1. Cd5Hg2S7 [R3m]: PET-OMat-S (machine-learned potential) (remark: without LO-TO splitting) highest phonon wavenumber at q = 0 (without LO–TO splitting) 280 cm^-1
2. CdHgTe2 [P3m1]: GGA-PBEsol (remark: without LO-TO splitting) highest phonon wavenumber at q = 0 (without LO–TO splitting) 143 cm^-1
3. InGaP2 [P-4m2], keeping the InGaAs2 lattice: PET-OMAD-S+D3(BJ) (machine-learned potential) (remark: without LO-TO splitting) highest phonon wavenumber at q = 0 (without LO–TO splitting) 299 cm^-1; vs observed: unstrained InGaP2 (alloy, F-43m): highest zone-centre phonon = 372 cm⁻¹ (infrared transmission)
4. BiGa [Fm-3m]: PET-OMAD-S (machine-learned potential) (remark: without LO-TO splitting) highest phonon wavenumber at q = 0 (without LO–TO splitting) 109 cm^-1
5. HfAlC2 [P4/mmm]: PET-OMAD-S (machine-learned potential) (remark: without LO-TO splitting) highest phonon wavenumber at q = 0 (without LO–TO splitting) 687 cm^-1
6. Sn2CGe [Pmm2]: GGA-PBE (remark: without LO-TO splitting) highest phonon wavenumber at q = 0 (without LO–TO splitting) 615 cm^-1
7. Al2AsSb [R3m], +2.25% shear, axes [1-100] and [0001]: PET-OMAD-S (machine-learned potential) (remark: without LO-TO splitting) highest phonon wavenumber at q = 0 (without LO–TO splitting) 350 cm^-1
8. chalcopyrite CuGaSe2, at p = 3 GPa: PET-OMat-S (machine-learned potential) (remark: without LO-TO splitting) highest phonon wavenumber at q = 0 (without LO–TO splitting) 246 cm^-1; vs observed: CuGaSe2 (I-42d) at ambient pressure: highest zone-centre phonon = 257 cm⁻¹ (polarised infrared reflectivity)
9. cubic perovskite CsCdF3 [Pm-3m]: LDA (remark: without LO-TO splitting) highest phonon wavenumber at q = 0 (without LO–TO splitting) 422 cm^-1
10. Cd2SeTe [R-3m], keeping the Sn2SeTe lattice: GGA-PBE (remark: without LO-TO splitting) highest phonon wavenumber at q = 0 (without LO–TO splitting) 97 cm^-1
11. Ge3C [P63mc]: GFN1-xTB (tight binding) (remark: without LO-TO splitting) highest phonon wavenumber at q = 0 (without LO–TO splitting) 530 cm^-1
12. CsBe2BO3F2 [R32]: GGA-PBE (remark: without LO-TO splitting) highest phonon wavenumber at q = 0 (without LO–TO splitting) 1256 cm^-1
13. SnF4 [I4/mmm]: PBE+D3(BJ) (remark: without LO-TO splitting) highest phonon wavenumber at q = 0 (without LO–TO splitting) 645 cm^-1
14. Ga2SiTe [P3m1], -1% biaxial strain in the (0001) plane: PET-OMat-S+D3(BJ) (machine-learned potential) (remark: without LO-TO splitting) highest phonon wavenumber at q = 0 (without LO–TO splitting) 382 cm^-1
15. MgZnO2 [R-3m], -2.25% uniaxial strain along [0001], other dimensions held: PBE+U+D3(BJ)-ATM (remark: without LO-TO splitting) highest phonon wavenumber at q = 0 (without LO–TO splitting) 554 cm^-1
16. Zr4CoIr3Sb4 [P-43m], on the lattice of Ti4CoIr3Sb4: GGA-PBEsol (remark: without LO-TO splitting) highest phonon wavenumber at q = 0 (without LO–TO splitting) 283 cm^-1
17. K4ScTaCl12 [R-3m]: PET-MAD-S 1.6 (machine-learned potential) (remark: without LO-TO splitting) highest phonon wavenumber at q = 0 (without LO–TO splitting) 373 cm^-1
18. Al2NP [R3m], +1.6% uniaxial strain along [1-100], other dimensions held: r2SCAN+D3(BJ)-ATM (remark: without LO-TO splitting) highest phonon wavenumber at q = 0 (without LO–TO splitting) 658 cm^-1
19. wurtzite SiC, (0001) plane strained biaxially by +1.5%, remaining dimensions unchanged: GGA-PBE (remark: without LO-TO splitting) highest phonon wavenumber at q = 0 (without LO–TO splitting) 796 cm^-1; vs observed: unstrained SiC (3C (zinc blende), F-43m): highest zone-centre phonon = 797.5 cm⁻¹ (292 K, FTIR reflectance)
20. TiSn3O8 [Immm]: GGA-PBE (remark: without LO-TO splitting) highest phonon wavenumber at q = 0 (without LO–TO splitting) 717 cm^-1
21. Cd2Zn6S7Se [P3m1]: PET-OMAD-S (machine-learned potential) (remark: without LO-TO splitting) highest phonon wavenumber at q = 0 (without LO–TO splitting) 338 cm^-1
22. GeSi4C5 [R3m]: GFN1-xTB (tight binding) (remark: without LO-TO splitting) highest phonon wavenumber at q = 0 (without LO–TO splitting) 770 cm^-1
23. orthorhombic tridymite (SiO2) [C2221], -1% (001) biaxial strain: GGA-PBE (remark: without LO-TO splitting) highest phonon wavenumber at q = 0 (without LO–TO splitting) 1216 cm^-1; vs observed: unstrained SiO2 (rutile (stishovite), P42/mnm): highest zone-centre phonon = 967 cm⁻¹ (Raman scattering)
24. Ca3Mg3N4 [P2/m]: PET-OMat-S (machine-learned potential) (remark: without LO-TO splitting) highest phonon wavenumber at q = 0 (without LO–TO splitting) 688 cm^-1
25. CdZnSn2O6 [R3]: MACE-MPA-0 (machine-learned potential) (remark: without LO-TO splitting) highest phonon wavenumber at q = 0 (without LO–TO splitting) 585 cm^-1
26. wurtzite AlN [P63mc]: GGA-PBEsol (remark: without LO-TO splitting) highest phonon wavenumber at q = 0 (without LO–TO splitting) 715 cm^-1; vs observed: AlN (F-43m): highest zone-centre phonon = 646 cm⁻¹ (film, infrared spectroscopic ellipsometry)
27. Ga2InAs2Sb [Cm]: PET-OMat-S (machine-learned potential) (remark: without LO-TO splitting) highest phonon wavenumber at q = 0 (without LO–TO splitting) 241 cm^-1
28. W2IrPt [Pmm2]: GGA-PBE (remark: without LO-TO splitting) highest phonon wavenumber at q = 0 (without LO–TO splitting) 184 cm^-1
29. wurtzite CdSe [P63mc], +1% uniaxial strain along [0001]: bond-order (force field) (remark: without LO-TO splitting) highest phonon wavenumber at q = 0 (without LO–TO splitting) 227 cm^-1
30. LuPb2TaO6 [P4/mmm]: CHGNet 0.3.0 (machine-learned potential) (remark: without LO-TO splitting) highest phonon wavenumber at q = 0 (without LO–TO splitting) 764 cm^-1
31. NaLiV4O8 [F-43m]: PET-OMat-S (machine-learned potential) (remark: without LO-TO splitting) highest phonon wavenumber at q = 0 (without LO–TO splitting) 637 cm^-1
32. VRuSi [F-43m]: PET-OMat-S (machine-learned potential) (remark: without LO-TO splitting) highest phonon wavenumber at q = 0 (without LO–TO splitting) 274 cm^-1